Computed values

Compound & Symmetry & System & measured & Functional & Remark & Computed band-gap energy [eV] \\
\hline
Zr2TiS6 & C2/m & - & - & HISS & - & 1.78 \\
Ge$_3$Te$_4$ & R-3m & - & - & BEEF-vdW & - & 0.00 \\
Ba$_2$MgO$_3$ (001) & C2/c & d$_{slab}$ = 18.7 Å & - & hybrid DFT (HSE06) & - & 3.85 \\
Y2Pt2In3 & C2/m & - & - & DFT (r2SCAN) & - & 0.00 \\
Zr$_2$TiN$_2$ (010) & C2/m & d$_{slab}$ = 4.6 Å & - & HISS & - & 0.00 \\
TaSn$_2$ & Fddd & - & - & r2SCAN+SOC & - & 0.00 \\
rutile TiO2 & P42/mnm & - & band gap = 3.0 eV (rutile, bulk) & SCAN & - & 2.17 \\
roterbärite (CuPdBiSe$_3$) & - & - & - & HISS & - & 1.32 \\
SrMg$_2$Ag (001) & Cmcm & d$_{slab}$ = 8.4 Å & - & mTASK & - & 0.00 \\
YZnNiGe2 & I-4m2 & - & - & hybrid DFT (HSE06) & - & 0.00 \\
Nb$_2$Mo$_3$ (0001) & R-3m & d$_{slab}$ = 9.2 Å & - & hybrid DFT (HSE06) & - & 0.00 \\
alpha-cesium perrhenate (001) & I4$_1$/amd & d$_{slab}$ = 11.0 Å & - & HSE06@PBE & - & 5.88 \\
BaGeO3 & P212121 & - & - & DFT (PBEsol) & - & 3.67 \\
Y$_6$Zn$_5$Al (010) & Cmmm & d$_{slab}$ = 7.5 Å & - & hybrid DFT (HSE06) & - & 0.00 \\
Sn$_2$TeSe$_6$ & C2/m & nanosheet, 2L & - & HSE06+D3 & - & 0.93 \\
Cd$_2$ZnSeTe$_2$ (010) & Cmc2$_1$ & d$_{slab}$ = 7.6 Å & - & hybrid DFT (HSE06) & - & 2.26 \\
Sr$_2$PdAg & - & (110) slab, roughly 13 Å in thickness, outermost Ag sites occupied by Au & - & hybrid DFT (HSE06) & - & 0.00 \\
EuCd$_2$Sb$_2$ (0001) & P-3m1 & d$_{slab}$ = 22.3 Å & bulk EuCd2Sb2 (P-3m1): band gap = 0.52 eV (4 K, infrared transmission edge) & hybrid DFT (HSE06) & doubtful & 0.43 \\
ordered Cs$_{0.5}$Rb$_{0.5}$CdSb$_{0.5}$As$_{0.5}$ & Imm2 & - & - & mBEEF & doubtful: the gap is so narrow that the bands may be crossed or inverted & 0.04 \\
LiPoO$_2$Br (001) & P2$_1$/m & d$_{slab}$ = 21.5 Å & - & hybrid DFT (HSE06) & - & 2.85 \\
MgZn2Te3 & Cc & - & - & HSE12s & - & 2.58 \\
La$_2$FeAlC & P4/mmm & - & - & hybrid DFT (HSE06) & - & 0.00 \\
CuInSn & F-43m & - & - & DFT (PBEsol) & - & 0.00 \\
Zn$_2$NBr (100) & Pna2$_1$ & d$_{slab}$ = 6.2 Å & bulk Zn2NBr (Pna21): band gap = 3.28 eV & DFT (PBEsol) & - & 2.10 \\